Relaxed structures from a DFT study of Cu on Si's site in HfSiO4 (I41/amd)

They can include metastable forms and reference structures, such as a clean host or a free molecule. Learned potentials proposed many of the starting structures, and made any amorphous part.

A periodic cell (CuHf42O168Si41, charge -3), relaxed in r2SCAN with forces of up to 0.11 eV/Å left:
252
Lattice="-13.1625 0 5.9708 -6.5812 -13.1625 0 3.2906 3.2906 14.927" pbc="T T T"
O -4.485 -8.19 0.318
Si -3.289 -4.936 0.747
O -6.585 -12.848 0.914
O -6.585 -10.172 0.893
O -9.884 -12.749 1.825
O -3.283 -6.151 1.827
O -3.296 -3.721 1.826
Cu -6.576 -11.468 2.243
Si -6.58 -4.93 2.234
Hf -3.27 -1.627 2.239
O -7.809 -8.217 2.654
O -5.352 -8.216 2.653
O -1.229 -1.653 2.656
O -5.361 -1.647 2.651
O -11.98 -11.518 3.338
O -7.795 -4.93 3.318
O -5.365 -4.931 3.318
O -7.924 -11.541 3.575
Si -6.58 -8.237 3.71
Hf -9.87 -4.943 3.727
Hf -3.29 -4.937 3.721
Si -6.571 -1.648 3.734
Hf -9.819 -11.52 3.812
O -9.859 -2.871 4.133
O -9.902 -9.421 4.163
O -9.871 -6.995 4.162
O -3.288 -6.992 4.162
O -3.292 -2.882 4.16
O -3.327 -0.455 4.162
O -13.166 -9.44 4.817
O -6.58 -9.403 4.841
O -13.155 -7.011 4.813
O -6.58 -7.001 4.79
O -6.572 -2.867 4.809
O -0.002 -0.477 4.847
O -6.582 -0.437 4.82
Hf -6.588 -11.522 5.137
Hf -13.168 -11.518 5.221
Si -9.88 -8.215 5.237
Hf -13.16 -4.935 5.242
Hf -6.582 -4.946 5.217
Si -9.86 -1.655 5.216
Si -3.3 -1.662 5.234
O -17.629 -11.518 5.609
O -11.082 -4.938 5.637
O -8.653 -4.932 5.64
O -4.509 -4.94 5.639
O -2.07 -4.936 5.641
O -15.228 -11.516 5.659
O -11.132 -11.515 5.696
O -8.682 -11.513 5.788
O -15.222 -8.223 6.293
O -11.094 -8.216 6.322
O -8.668 -8.217 6.322
O -4.494 -8.218 6.324
O -11.066 -1.678 6.29
O -8.641 -1.653 6.291
O -4.514 -1.661 6.319
O -2.088 -1.656 6.319
Hf -13.162 -1.578 6.648
Si -16.461 -11.516 6.739
Hf -13.167 -8.235 6.726
Hf -6.582 -8.246 6.702
Si -9.87 -4.93 6.719
Si -3.29 -4.938 6.713
Hf -6.588 -1.644 6.722
Si -9.924 -11.513 6.779
O -13.166 -10.299 7.146
O -13.161 -6.175 7.141
O -6.589 -6.158 7.12
O -13.162 -3.751 7.116
O -6.586 -3.723 7.126
O -6.585 0.422 7.146
O -6.59 -10.277 7.154
O -0.005 0.404 7.156
O -16.45 -10.288 7.798
O -3.286 -6.15 7.796
O -9.875 -6.147 7.799
O -9.864 -3.719 7.802
O -3.295 -3.722 7.793
O -9.862 0.416 7.796
O -9.93 -10.291 7.855
O -3.348 0.426 7.851
Si -13.167 -11.52 8.223
Si -6.586 -11.517 8.19
Hf -16.471 -8.244 8.212
Hf -9.875 -8.223 8.223
Hf -3.289 -8.227 8.232
Si -13.162 -4.942 8.205
Si -6.589 -4.943 8.198
Hf -9.891 -1.623 8.21
Hf -3.295 -1.64 8.218
O -14.38 -8.223 8.627
O -11.946 -8.224 8.641
O -7.805 -8.22 8.632
O -5.361 -8.222 8.632
O -11.933 -1.653 8.628
O -7.8 -1.656 8.62
O -5.369 -1.651 8.631
O -1.222 -1.653 8.626
O -14.357 -11.518 9.314
O -11.943 -11.516 9.302
O -14.376 -4.945 9.291
O -11.946 -4.948 9.29
O -7.8 -4.941 9.285
O -5.369 -4.942 9.268
O -1.22 1.644 9.288
O 1.218 1.648 9.272
O -18.408 -11.547 9.549
Si -13.17 -8.224 9.709
Si -6.583 -8.226 9.703
Hf -9.876 -4.93 9.698
Hf -3.29 -4.928 9.682
Si -13.162 -1.639 9.684
Si -6.591 -1.647 9.703
Si 0.001 -1.647 9.694
Hf -3.298 1.65 9.723
Hf -16.515 -11.517 9.78
O -16.426 -9.42 10.135
O -9.864 -9.435 10.141
O -9.87 -7.004 10.124
O -3.288 -7.003 10.12
O -9.871 -2.88 10.132
O -3.292 -2.847 10.102
O -9.834 -0.452 10.133
O -3.286 -0.423 10.132
O -13.158 -9.435 10.795
O -6.587 -9.446 10.775
O -13.167 -7.007 10.788
O -6.585 -7.004 10.775
O -13.162 -2.876 10.76
O -6.593 -2.865 10.777
O -6.58 -0.437 10.789
O -0.002 -0.432 10.772
Hf -13.169 -11.517 11.183
Si -16.445 -8.213 11.208
Si -9.865 -8.215 11.21
Si -3.29 -8.219 11.217
Hf -13.162 -4.927 11.189
Hf -6.583 -4.937 11.186
Si -9.863 -1.659 11.205
Si -3.289 -1.644 11.198
Hf 0 1.645 11.175
O -4.512 -4.871 11.549
O -2.068 -4.871 11.549
O -11.089 -4.942 11.61
O -8.659 -4.939 11.607
O -4.505 1.649 11.617
O -2.074 1.645 11.613
O -15.194 -11.515 11.668
O -17.649 -11.513 11.76
O -15.229 -8.214 12.291
O -11.085 -8.215 12.282
O -8.651 -8.216 12.288
O -4.531 -8.22 12.252
O -11.075 -1.655 12.29
O -8.648 -1.658 12.289
O -4.509 -1.641 12.269
O -2.067 -1.641 12.269
Si -3.29 -4.886 12.625
Hf -13.158 -8.224 12.695
Hf -6.562 -8.227 12.705
Si -9.873 -4.94 12.688
Hf -13.163 -1.628 12.672
Hf -6.577 -1.645 12.689
Hf 0.003 -1.646 12.682
Si -9.825 1.647 12.746
Si -3.289 1.646 12.694
O -13.14 -10.294 13.11
O -6.588 -10.313 13.084
O -13.151 -6.151 13.1
O -6.589 -6.14 13.085
O -13.154 -3.717 13.091
O -6.592 -3.715 13.088
O -6.563 0.425 13.107
O -0.007 0.422 13.086
O -3.29 -6.127 13.613
O -3.29 -3.676 13.71
O -16.389 -10.294 13.821
O -9.871 -10.296 13.768
O -9.876 -6.155 13.769
O -9.872 -3.726 13.768
O -9.81 0.421 13.817
O -3.29 0.429 13.768
Hf -9.861 -8.226 14.193
Si -13.153 -4.93 14.171
Si -6.593 -4.929 14.172
Hf -9.868 -1.653 14.191
Hf -3.287 -1.65 14.194
Si -6.562 1.645 14.179
Si -0.009 1.637 14.169
Hf -3.291 -8.227 14.268
O -14.373 -8.219 14.6
O -11.943 -8.223 14.598
O -7.81 -8.226 14.619
O -5.409 -8.228 14.563
O -11.94 -1.653 14.597
O -7.793 -1.659 14.599
O -5.365 -1.645 14.589
O -1.21 -1.637 14.588
O -14.374 -4.932 15.239
O -7.814 -4.938 15.246
O -5.388 -4.901 15.245
O -1.23 1.644 15.243
O 1.196 1.613 15.245
O -11.941 -4.931 15.257
O -7.773 1.645 15.26
O -5.348 1.644 15.261
Hf -3.29 -4.988 15.593
Si -13.158 -8.225 15.68
Si -6.573 -8.228 15.697
Hf -9.864 -4.943 15.68
Si -6.575 -1.656 15.675
Hf -9.861 1.637 15.676
Hf -3.28 1.65 15.682
O -16.452 -9.441 16.105
O -9.884 -9.441 16.091
O -9.885 -7.011 16.092
O -9.87 -2.876 16.087
O -3.288 -2.828 16.068
O -9.871 -0.453 16.09
O -3.29 -0.407 16.096
O -13.159 -9.449 16.746
O -13.161 -7 16.745
O -13.157 -2.862 16.745
O -6.57 -0.435 16.747
O -6.588 -6.999 16.754
O -6.582 -2.866 16.758
Si -9.884 -8.227 17.18
Hf -6.56 -4.959 17.169
Hf -13.158 -4.935 17.158
Si -9.869 -1.663 17.171
Hf -6.571 1.643 17.158
O -11.092 1.584 17.53
O -8.646 1.582 17.534
O -11.082 -4.934 17.58
O -8.654 -4.934 17.578
O -4.499 1.646 17.584
O -15.213 -8.222 18.224
O -11.114 -8.227 18.245
O -11.091 -1.666 18.241
O -8.649 -1.663 18.242
Si -9.871 1.594 18.606
Hf -13.18 -8.226 18.679
Si -9.864 -4.936 18.662
O -13.156 -6.137 19.057
O -13.151 -3.714 19.058
O -6.575 2.846 19.057
O -9.871 2.837 19.596
O -9.872 0.383 19.686
Si -13.149 -4.927 20.144
O -11.948 -1.654 20.56

A periodic cell (CuHf42O168Si41, charge -1, atomic moments summing to 1.9 μB), relaxed in r2SCAN:
252
Lattice="-13.1625 0 5.9708 -6.5812 -13.1625 0 3.2906 3.2906 14.927" pbc="T T T"
O -4.502 -8.208 0.322
Si -3.289 -4.936 0.747
O -6.578 -12.77 0.939
O -6.578 -10.264 0.937
O -9.85 -12.733 1.832
O -3.291 -6.153 1.826
O -3.289 -3.718 1.826
Cu -6.586 -11.517 2.238
Si -6.58 -4.937 2.234
Hf -3.277 -1.635 2.239
O -7.796 -8.25 2.646
O -5.367 -8.248 2.645
O -1.214 -1.622 2.645
O -5.358 -1.643 2.652
O -11.953 -11.517 3.327
O -7.796 -4.932 3.315
O -5.363 -4.929 3.314
O -7.838 -11.517 3.54
Si -6.581 -8.238 3.728
Hf -9.87 -4.939 3.729
Hf -3.29 -4.935 3.728
Si -6.575 -1.645 3.732
Hf -9.852 -11.517 3.775
O -9.865 -7.008 4.149
O -3.297 -7.005 4.147
O -9.861 -2.867 4.14
O -3.284 -2.864 4.147
O -9.889 -9.437 4.158
O -3.307 -0.434 4.156
O -13.165 -9.444 4.814
O -6.582 -9.417 4.849
O -13.161 -7.014 4.811
O -6.582 -7.001 4.792
O -6.578 -2.862 4.808
O -0.001 -0.454 4.848
O -6.581 -0.431 4.814
Hf -13.17 -11.518 5.227
Hf -6.585 -11.516 5.25
Si -9.876 -8.221 5.232
Hf -13.162 -4.941 5.229
Hf -6.582 -4.939 5.218
Si -3.293 -1.65 5.229
Si -9.866 -1.649 5.218
O -17.645 -11.517 5.599
O -11.086 -4.94 5.637
O -8.655 -4.933 5.638
O -4.508 -4.932 5.635
O -2.073 -4.934 5.635
O -15.231 -11.517 5.655
O -11.113 -11.515 5.661
O -8.679 -11.514 5.724
O -15.235 -8.23 6.302
O -11.093 -8.218 6.312
O -8.664 -8.219 6.317
O -4.501 -8.221 6.314
O -11.081 -1.662 6.293
O -4.511 -1.652 6.308
O -8.652 -1.64 6.301
O -2.082 -1.649 6.314
Si -16.468 -11.516 6.72
Hf -13.165 -8.231 6.721
Hf -6.582 -8.231 6.713
Si -9.872 -4.932 6.718
Si -3.291 -4.934 6.712
Hf -13.161 -1.623 6.676
Hf -6.583 -1.645 6.719
Si -9.91 -11.513 6.754
O -13.164 -10.299 7.141
O -13.164 -6.16 7.132
O -6.587 -6.152 7.121
O -13.162 -3.727 7.125
O -6.588 -3.719 7.126
O -6.582 0.427 7.14
O -6.589 -10.288 7.159
O -0.005 0.417 7.159
O -16.479 -10.3 7.802
O -9.914 -10.295 7.831
O -9.875 -6.147 7.8
O -3.288 -6.149 7.791
O -9.873 -3.715 7.797
O -3.293 -3.718 7.793
O -9.897 0.432 7.802
O -3.333 0.43 7.829
Si -13.17 -11.518 8.219
Hf -16.464 -8.235 8.21
Hf -9.873 -8.222 8.22
Hf -3.29 -8.226 8.214
Si -13.163 -4.937 8.206
Si -6.587 -4.937 8.201
Hf -9.882 -1.633 8.209
Hf -3.293 -1.641 8.215
Si -0.004 1.646 8.218
O -14.383 -8.228 8.625
O -11.949 -8.222 8.63
O -7.802 -8.218 8.627
O -5.365 -8.219 8.625
O -1.218 -1.65 8.624
O -11.947 -1.623 8.616
O -7.803 -1.645 8.621
O -5.369 -1.649 8.625
O -14.38 -11.517 9.298
O -11.953 -11.515 9.302
O -14.379 -4.943 9.286
O -11.947 -4.943 9.287
O -7.801 -4.936 9.285
O -5.368 -4.937 9.275
O -1.221 1.645 9.299
O 1.218 1.646 9.289
O -18.495 -11.517 9.508
Hf -16.48 -11.516 9.743
Hf -9.877 -11.512 9.719
Si -13.168 -8.225 9.705
Si -6.582 -8.225 9.702
Hf -9.874 -4.932 9.701
Hf -3.29 -4.929 9.685
Si -13.162 -1.633 9.698
Si -6.587 -1.645 9.701
Si 0.001 -1.646 9.7
O -16.439 -9.436 10.126
O -9.87 -9.436 10.131
O -9.872 -7.005 10.121
O -3.289 -7.004 10.105
O -9.878 -2.864 10.118
O -3.292 -2.851 10.104
O -9.856 -0.434 10.126
O -3.291 -0.423 10.125
O -13.162 -9.439 10.787
O -6.588 -9.443 10.779
O -13.167 -7.008 10.783
O -6.587 -7.006 10.779
O -13.162 -2.87 10.763
O -6.589 -2.862 10.778
O -6.581 -0.431 10.784
O -0.002 -0.431 10.78
Hf -13.164 -11.516 11.193
Si -16.451 -8.22 11.2
Si -9.869 -8.219 11.204
Si -3.291 -8.222 11.186
Hf -13.162 -4.932 11.19
Hf -6.582 -4.936 11.187
Si -9.869 -1.649 11.2
Si -3.29 -1.643 11.195
Hf 0.002 1.645 11.189
O -15.215 -11.518 11.628
O -11.089 -4.937 11.608
O -8.657 -4.933 11.606
O -4.509 -4.892 11.574
O -2.071 -4.893 11.574
O -4.506 1.648 11.614
O -2.074 1.646 11.614
O 2.075 1.602 11.582
O -17.652 -11.519 11.692
O -4.519 -8.22 12.245
O -15.233 -8.217 12.279
O -11.088 -8.219 12.28
O -8.654 -8.218 12.285
O -11.081 -1.652 12.285
O -8.652 -1.653 12.279
O -4.508 -1.644 12.271
O -2.072 -1.645 12.272
Si -3.29 -4.899 12.65
Hf -13.161 -8.225 12.691
Hf -6.575 -8.226 12.692
Si -9.872 -4.938 12.687
Hf -13.162 -1.639 12.682
Hf -6.58 -1.646 12.687
Hf 0.002 -1.645 12.684
Si -9.838 1.644 12.72
Si -3.289 1.648 12.692
O -13.149 -10.299 13.105
O -6.584 -10.307 13.091
O -13.155 -6.151 13.097
O -6.586 -6.145 13.089
O -13.157 -3.718 13.092
O -6.586 -3.717 13.095
O -6.57 0.427 13.104
O -0.005 0.425 13.096
O -3.29 -6.131 13.68
O -3.289 -3.697 13.745
O -16.411 -10.299 13.793
O -9.871 -10.298 13.77
O -9.872 -6.154 13.767
O -9.868 -3.724 13.768
O -9.829 0.423 13.795
O -3.288 0.43 13.768
Hf -9.868 -8.226 14.188
Hf -3.29 -8.226 14.154
Si -13.157 -4.933 14.173
Si -6.585 -4.934 14.175
Hf -9.869 -1.651 14.186
Hf -3.288 -1.644 14.184
Si -6.569 1.645 14.181
Si -0.002 1.642 14.175
O -14.375 -8.222 14.592
O -11.943 -8.225 14.595
O -7.806 -8.226 14.614
O -5.39 -8.226 14.557
O -11.943 -1.653 14.596
O -7.793 -1.657 14.595
O -5.362 -1.647 14.592
O -1.213 -1.641 14.592
O -14.375 -4.932 15.246
O -5.37 -4.921 15.249
O 1.213 1.627 15.249
O -11.943 -4.932 15.256
O -7.8 -4.944 15.257
O -7.782 1.643 15.261
O -5.353 1.642 15.261
O -1.216 1.651 15.257
Hf -3.29 -4.959 15.63
Si -13.16 -8.226 15.673
Si -6.569 -8.227 15.678
Hf -9.868 -4.942 15.673
Si -6.576 -1.653 15.674
Hf -9.865 1.639 15.673
Hf -3.283 1.648 15.677
O -16.452 -9.444 16.086
O -9.879 -9.442 16.093
O -9.88 -7.011 16.092
O -9.868 -2.874 16.086
O -3.289 -2.855 16.08
O -9.87 -0.446 16.085
O -3.288 -0.423 16.088
O -13.156 -9.445 16.747
O -13.157 -7.006 16.747
O -13.159 -2.862 16.75
O -6.56 -7.012 16.76
O -6.577 -2.869 16.754
O -6.574 -0.435 16.75
Si -9.874 -8.227 17.175
Hf -13.16 -4.935 17.158
Hf -6.57 -4.949 17.168
Si -9.87 -1.658 17.167
Hf -6.574 1.643 17.159
O -11.084 -4.936 17.577
O -8.651 -4.94 17.579
O -8.649 1.6 17.551
O -4.5 1.643 17.578
O -15.225 -8.222 18.215
O -11.096 -8.226 18.25
O -11.087 -1.66 18.243
O -8.652 -1.661 18.243
Si -9.869 1.608 18.627
Hf -13.17 -8.227 18.663
Si -9.868 -4.94 18.659
O -13.157 -6.144 19.06
O -13.155 -3.716 19.066
O -6.575 2.853 19.06
O -9.868 0.404 19.719
O -9.869 2.841 19.654
Si -13.158 -4.933 20.145
O -11.946 -1.65 20.563

A periodic cell (CuHf42O168Si41, charge +1), relaxed in r2SCAN with forces of up to 0.11 eV/Å left:
252
Lattice="-13.1625 0 5.9708 -6.5812 -13.1625 0 3.2906 3.2906 14.927" pbc="T T T"
O -4.515 -8.224 0.329
Si -3.29 -4.936 0.747
O -6.586 -10.322 0.949
O -6.579 -12.708 0.952
O -9.84 -12.724 1.837
O -3.297 -6.154 1.825
O -3.284 -3.718 1.827
Cu -6.577 -11.513 2.24
Si -6.58 -4.916 2.246
Hf -3.288 -1.645 2.242
O -7.789 -8.259 2.641
O -5.375 -8.259 2.641
O -1.206 -1.613 2.643
O -5.36 -1.636 2.655
O -11.963 -11.517 3.315
O -7.797 -4.929 3.321
O -5.363 -4.926 3.32
O -7.773 -11.517 3.528
O -5.389 -11.529 3.53
Hf -9.932 -11.516 3.735
Si -6.582 -8.245 3.737
Hf -9.872 -4.937 3.733
Hf -3.291 -4.935 3.734
Si -6.579 -1.643 3.733
O -9.875 -9.451 4.149
O -9.864 -7.017 4.141
O -3.3 -7.016 4.138
O -9.868 -2.863 4.147
O -3.281 -2.854 4.141
O -3.291 -0.42 4.149
O -13.169 -9.453 4.811
O -6.581 -9.442 4.839
O -13.165 -7.023 4.81
O -6.582 -7.014 4.801
O -6.582 -2.86 4.811
O -6.586 -0.427 4.813
O -0.001 -0.433 4.843
Hf -13.185 -11.521 5.231
Si -9.872 -8.23 5.226
Hf -13.163 -4.96 5.218
Hf -6.583 -4.936 5.225
Si -9.873 -1.644 5.223
Si -3.288 -1.642 5.227
Hf -6.582 -11.519 5.332
O -17.673 -11.516 5.608
O -15.25 -11.519 5.649
O -11.107 -11.517 5.638
O -11.091 -4.943 5.637
O -8.658 -4.937 5.637
O -4.507 -4.931 5.632
O -2.075 -4.933 5.631
O -8.668 -11.515 5.675
O -15.244 -8.238 6.308
O -11.091 -8.228 6.303
O -8.658 -8.227 6.308
O -4.508 -8.228 6.304
O -11.094 -1.649 6.301
O -8.66 -1.637 6.308
O -4.507 -1.644 6.302
O -2.075 -1.643 6.31
Si -16.48 -11.518 6.713
Si -9.9 -11.515 6.731
Hf -13.163 -8.235 6.716
Hf -6.584 -8.218 6.727
Si -9.874 -4.936 6.717
Si -3.291 -4.931 6.712
Hf -13.16 -1.707 6.718
Hf -6.58 -1.65 6.717
O -13.162 -10.304 7.131
O -13.166 -6.165 7.129
O -6.582 -6.151 7.125
O -13.162 -3.739 7.137
O -6.584 -3.718 7.127
O -6.58 0.426 7.131
O -6.581 -10.295 7.17
O 0.002 0.423 7.17
O -16.493 -10.311 7.807
O -9.889 -10.299 7.808
O -9.875 -6.151 7.798
O -3.29 -6.15 7.786
O -9.879 -3.717 7.795
O -3.292 -3.716 7.793
O -9.908 0.437 7.807
O -3.308 0.43 7.807
Si -13.147 -11.521 8.207
Hf -16.455 -8.227 8.208
Hf -9.874 -8.222 8.215
Hf -3.29 -8.223 8.198
Si -13.164 -4.958 8.216
Si -6.584 -4.934 8.207
Hf -9.87 -1.647 8.21
Hf -3.291 -1.645 8.214
Si 0.004 1.645 8.243
O -14.384 -8.237 8.623
O -11.95 -8.229 8.621
O -7.801 -8.221 8.624
O -5.365 -8.221 8.623
O -11.954 -1.613 8.614
O -7.801 -1.64 8.624
O -5.367 -1.646 8.62
O -1.216 -1.649 8.627
O -14.365 -11.518 9.286
O -11.941 -11.517 9.294
O -14.381 -4.947 9.29
O -11.947 -4.945 9.291
O -7.801 -4.933 9.285
O -5.367 -4.935 9.284
O -1.217 1.644 9.309
O 1.226 1.645 9.307
Hf -16.393 -11.519 9.705
Si -13.165 -8.231 9.702
Si -6.583 -8.224 9.702
Hf -9.871 -4.936 9.703
Hf -3.291 -4.926 9.687
Si -13.161 -1.628 9.71
Si -6.581 -1.643 9.702
Si 0.002 -1.647 9.706
Hf -3.287 1.649 9.717
O -16.452 -9.451 10.117
O -9.871 -9.44 10.119
O -9.874 -7.007 10.117
O -3.291 -7.003 10.095
O -9.88 -2.856 10.111
O -3.292 -2.854 10.113
O -9.868 -0.423 10.12
O -3.289 -0.423 10.117
O -13.161 -9.446 10.782
O -6.586 -9.443 10.78
O -13.165 -7.012 10.78
O -6.587 -7.006 10.78
O -13.162 -2.859 10.773
O -6.583 -2.859 10.782
O -6.578 -0.426 10.781
O 0.002 -0.43 10.787
Si -16.456 -8.229 11.193
Si -9.874 -8.223 11.197
Si -3.295 -8.225 11.159
Hf -13.162 -4.938 11.196
Hf -6.584 -4.932 11.189
Si -9.872 -1.644 11.197
Si -3.289 -1.639 11.195
Hf -6.56 1.645 11.206
Hf 0.003 1.644 11.207
O -17.657 -11.52 11.644
O -15.219 -11.52 11.606
O -11.088 -4.933 11.607
O -8.656 -4.932 11.605
O -4.508 -4.913 11.596
O -2.074 -4.914 11.596
O 2.079 1.625 11.607
O -4.499 1.65 11.614
O -2.067 1.65 11.617
O -4.516 -8.224 12.234
O -15.238 -8.226 12.269
O -11.09 -8.224 12.275
O -8.657 -8.223 12.278
O -11.086 -1.646 12.28
O -8.654 -1.647 12.274
O -4.505 -1.637 12.275
O -2.073 -1.639 12.276
Hf -13.161 -8.226 12.687
Hf -6.592 -8.224 12.676
Si -9.871 -4.935 12.686
Si -3.291 -4.904 12.671
Hf -13.161 -1.655 12.701
Hf -6.58 -1.645 12.688
Hf 0.001 -1.647 12.687
Si -9.842 1.642 12.699
Si -3.283 1.655 12.693
O -13.154 -10.301 13.102
O -6.577 -10.301 13.101
O -13.162 -6.153 13.097
O -6.58 -6.15 13.096
O -13.162 -3.721 13.096
O -6.58 -3.719 13.1
O -6.573 0.429 13.102
O 0.003 0.429 13.107
O -3.291 -6.139 13.726
O -16.433 -10.301 13.769
O -9.866 -10.293 13.772
O -9.869 -6.15 13.767
O -9.868 -3.721 13.767
O -3.289 -3.701 13.768
O -9.85 0.424 13.775
O -3.284 0.439 13.771
Hf -3.296 -8.225 14.076
Hf -9.874 -8.222 14.178
Si -13.162 -4.937 14.177
Si -6.579 -4.936 14.178
Hf -9.868 -1.651 14.185
Hf -3.289 -1.623 14.174
Si -6.573 1.645 14.182
Si 0.006 1.647 14.183
O -14.378 -8.226 14.586
O -11.945 -8.225 14.592
O -7.795 -8.225 14.604
O -5.369 -8.226 14.565
O -11.942 -1.651 14.599
O -7.793 -1.649 14.594
O -5.359 -1.642 14.595
O -1.216 -1.641 14.595
O -14.379 -4.934 15.255
O -11.945 -4.935 15.256
O -7.791 -4.945 15.264
O -5.357 -4.933 15.256
O -7.789 1.643 15.261
O -5.357 1.645 15.262
O 1.227 1.642 15.26
O -1.207 1.656 15.268
Si -13.164 -8.227 15.668
Si -6.565 -8.226 15.668
Hf -9.872 -4.935 15.669
Hf -3.291 -4.874 15.669
Si -6.577 -1.647 15.674
Hf -9.861 1.637 15.674
Hf -3.288 1.654 15.674
O -16.453 -9.448 16.068
O -9.879 -9.439 16.087
O -9.88 -7.008 16.085
O -9.867 -2.869 16.086
O -3.29 -2.843 16.092
O -9.869 -0.437 16.088
O -3.287 -0.417 16.088
O -13.161 -9.445 16.747
O -13.163 -7.009 16.747
O -6.549 -7.019 16.764
O -13.161 -2.862 16.757
O -6.573 -2.866 16.752
O -6.578 -0.433 16.756
Si -9.891 -8.223 17.162
Hf -13.161 -4.934 17.159
Hf -6.582 -4.935 17.166
Si -9.87 -1.654 17.166
Hf -6.574 1.642 17.163
O -11.087 -4.94 17.576
O -8.652 -4.948 17.58
O -8.649 1.625 17.573
O -4.502 1.647 17.579
O -15.236 -8.226 18.204
O -11.099 -8.226 18.249
O -11.086 -1.654 18.247
O -8.653 -1.657 18.246
Hf -13.166 -8.227 18.645
Si -9.865 1.615 18.65
Si -9.873 -4.947 18.656
O -13.166 -6.153 19.066
O -13.162 -3.72 19.073
O -6.582 2.861 19.068
O -9.866 0.41 19.743
O -9.869 2.851 19.704
Si -13.166 -4.939 20.149
O -11.944 -1.65 20.566
